{"formula": "ZnBeTe₂", "sg": "R3m", "xc": "HSEsol", "calculated band gap E_g [eV]": 2.45}
{"formula": "K₂MoTe₂", "sg": "Cmce", "case": "(1 0 0) face", "xc": "r²SCAN", "surface energy σ [J/m^2]": 0.10}
{"formula": "triclinic CaGe₂O₅", "case": "(1 1 0) face", "xc": "r²SCAN", "adsorption energy for H₂O bound to a cationic metal or metalloid centre [eV]": -0.89, "adsorption energy for NH₃ bound to a cationic metal or metalloid centre [eV]": -0.92, "H₂O adsorption energy minus NH₃ adsorption energy on a metal/metalloid cation [eV]": 0.02}
{"formula": "LaYO3", "sg": "Cm", "case": "(010) surface", "xc": "r²SCAN", "surface energy σ [J/m^2]": 1.19}
{"formula": "CoVO₄", "sg": "Pnma", "xc": "r²SCAN+U", "theoretical density [g/cm³]": 4.57, "formation energy with respect to competing phases [meV/atom]": 29}
{"formula": "K₃BiO", "sg": "Cm", "xc": "r²SCAN+rVV10", "net magnetic moment μ [μB/atom]": 0.00}
{"formula": "Sr₂ZnO₂Se", "sg": "R3m", "xc": "r²SCAN", "B_0 [GPa]": 70}
{"formula": "CaMgS₂", "sg": "R3̄m", "xc": "r²SCAN+rVV10", "net magnetic moment μ [μB/atom]": 0.00}
{"formula": "MnSb2O6", "sg": "P42/mnm", "experiment": "MnSb2O6 (P321): volume 11.73 Å³/atom (diffraction)", "xc": "HSE", "cell volume per atom [Å³/atom]": 11.6}
{"formula": "Ta₂Pt", "sg": "P4/nmm", "xc": "r²SCAN", "B_0 [GPa]": 229}
{"formula": "CaYGaGeO6", "sg": "Pm", "case": "(001) surface", "xc": "r²SCAN", "surface energy σ [J/m^2]": 1.41}
{"formula": "ScTaO₄", "sg": "I4̄m2", "xc": "r²SCAN", "ΔH_f [eV atom⁻¹]": -3.45}
{"formula": "SrHfF₆", "sg": "Fm3̄m", "xc": "r²SCAN", "ΔH_f [eV atom⁻¹]": -4.13}
{"formula": "TiTa₂Si₆", "sg": "Cmcm", "xc": "r²SCAN+rVV10", "net magnetic moment μ [μB/atom]": 0.00}
{"formula": "SrTh₅Sb₃", "sg": "I4/mmm", "xc": "r²SCAN+rVV10", "ΔH_f [eV atom⁻¹]": -0.77}
{"formula": "YAlGeTe", "sg": "P3̄m1", "xc": "r²SCAN", "net magnetic moment μ [μB/atom]": 0.00}
{"formula": "PdPt₃Pb₄", "sg": "P6₃/mmc", "xc": "r²SCAN", "cell volume per atom [Å³/atom]": 22.2}
{"formula": "Ru₂Ir₃B₃", "sg": "P6₃/mmc", "xc": "r²SCAN", "remark": "the magnetic order is undecided", "largest local moment [μ_B]": 0.46, "magnetisation μ_0M [T]": 0.00, "absolute value of the spin polarization at E_F [%]": 0.00, "lowest energy among non-FM spin configurations, referenced to FM [meV per magnetic atom]": -1}
{"formula": "La5Os2Si2Sb2O3Br", "sg": "P4/nmm", "xc": "r²SCAN+rVV10, for its lowest face", "surface energy [J/m^2]": 0.27, "work function [eV]": 4.44}
{"formula": "LuNi", "sg": "I4₁/amd", "experiment": "LuNi (Pnma): formation enthalpy -95 kJ/mol (give or take 0.023, by high-temperature direct synthesis calorimetry)", "xc": "r²SCAN", "ΔH_f [eV atom⁻¹]": -0.44}
{"formula": "La4O4TeS", "sg": "P-3m1", "case": "(01-11) surface", "xc": "r²SCAN", "surface energy σ [J/m^2]": 0.67}
{"formula": "CdSe2", "sg": "P-421m", "xc": "r²SCAN+rVV10", "net magnetic moment μ [μB/atom]": 0.00}
{"formula": "Ba₃Cu₂ScInO₅Te₂", "sg": "I4mm", "xc": "HSE", "calculated band gap E_g [eV]": 0.98}
{"formula": "FeRuP", "sg": "P6̄2m", "xc": "r²SCAN", "cell volume per atom [Å³/atom]": 11.8}
{"formula": "Y₆CdTcSi₈O₂₈", "sg": "P1", "case": "(1 1̄ 0) face", "xc": "r²SCAN", "surface energy σ [J/m^2]": 1.15}
{"formula": "LuNiSn₂", "sg": "Pnma", "xc": "r²SCAN", "ΔH_f [eV atom⁻¹]": -0.51}
{"formula": "HfTi₂N₃", "sg": "Immm", "xc": "r²SCAN", "ΔH_f [eV atom⁻¹]": -1.90}
{"formula": "Gd₂CuO₄", "sg": "I4/mmm", "case": "(1 0 3) face", "xc": "r²SCAN+U+rVV10", "ionization potential [eV]": 5.74}
{"formula": "HoNi₂B₂", "sg": "C2/c", "case": "(0 2 1) face, spin polarisation off", "xc": "r²SCAN", "surface energy σ [J/m^2]": 1.98}
{"formula": "Ti₆GeSi", "sg": "P4̄", "case": "(1 2 0) face", "xc": "r²SCAN", "surface energy σ [J/m^2]": 1.97}
{"formula": "Si₁₅O₈N₁₄", "sg": "Cmc2₁", "xc": "HSE", "calculated minimum vertical gap between the valence and conduction bands [eV]": 1.53}
{"formula": "BaSiF6", "sg": "R-3m", "case": "(11-20) surface", "xc": "r²SCAN", "ionization potential [eV]": 9.11}